C6F6 in P2_1/c
functional: r2SCAN+rVV10
volume per atom: 11.5 Å³/atom
measured: C6F6 (I41/a): volume = 12.62 Å³/atom (125 K, diffraction)

Ag2Au2Sn in P3m1, on the lattice of In2Au2Sn
functional: r2SCAN
mean NN distance: 2.843 angstrom
average distance from the Ag site to its first coordination shell: 2.969 angstrom

Ba6Tc2N6O in R-3
functional: PET-OMat-S (machine-learned potential)
remark: without LO-TO splitting
top zone-centre optical mode: 754 cm^-1

tetragonal CHN in I4mm
functional: HSE06+D3
c: 4.251 angstrom
density: 1.079 g/cm^3
mean NN distance: 1.105 angstrom
minimum distance from C to its nearest neighbors: 1.083 angstrom
maximum first-shell C–neighbour separation r_max: 1.149 angstrom
measured: a = 4.63, c = 4.34 Å (phase I (tetragonal, high-temperature), diffraction)

Hg2Sn2STe3 in Pmmm
functional: MS2
remark: doubtful: it includes the strain energy of another functional's geometry
formation energy per atom: -0.19 eV/atom

MnPt2 in Pnma
functional: MACE-MPA-0 (machine-learned potential)
formation energy per atom: -0.38 eV/atom

Y4Pt3Ga in Pmm2, +1% biaxial strain in the (001) plane
functional: PBEsol
average DOS within approximately ±0.2 eV of the Fermi level: 0.653 states/eV per atom
energy relative to the unstrained structure: 1.607 meV per atom
⟨σ∥⟩ (tension positive): 1.259 GPa

post-perovskite Al2O3, at 3 GPa
functional: HSE06
maximum first-shell Al–neighbour separation r_max: 2.029 angstrom
volume change: -1.375 %

ScCu2Al3 in P6/mmm
functional: r2SCAN+SOC
calculated Eg: 0.00 eV

Cd4STe3 in P3m1
functional: LDA
remark: doubtful: the gap is so narrow that the bands may be crossed or inverted
calculated lowest direct bandgap: 0.078 eV

Ti2SnPtS8 in P2/m, -1% biaxial strain in the (001) plane
functional: GFN1-xTB (tight binding)
remark: doubtful: it relaxed to a cell whose proportions differ from the given one's by over 8%
volume per atom: 16.4 Å³/atom

VCu3 in P6_3/mmc
functional: LDA (VWN)
remark: not the ground state
average DOS within approximately ±0.2 eV of the Fermi level: 0.951 states/eV per atom
spin polarization around the Fermi energy: 2.23 %
largest on-site spin moment: 1.154 μ_B

La2Cu2O5 in Pbam
functional: HSE06
volume per atom: 12.4 Å³/atom
measured: volume = 12.53 Å³/atom (diffraction)

BaZnPb6 in P4/mmm
functional: HISS+SOC
volume per atom: 33.3 Å³/atom

MnFeSn in Pnma
functional: PBEsol
average DOS within approximately ±0.4 eV of the Fermi level: 0.782 states/eV per atom
spin polarization around the Fermi energy: -36.32 %
largest on-site spin moment: 2.747 μ_B

Pb2MgZnS4 in Pm, on the lattice of Pb2MgZnSe4
functional: PBEsol
remark: doubtful: a control may not isolate what it is meant to, or may not be quite as described
hole effective mass mh* harmonically averaged over directions: 1.107 m_e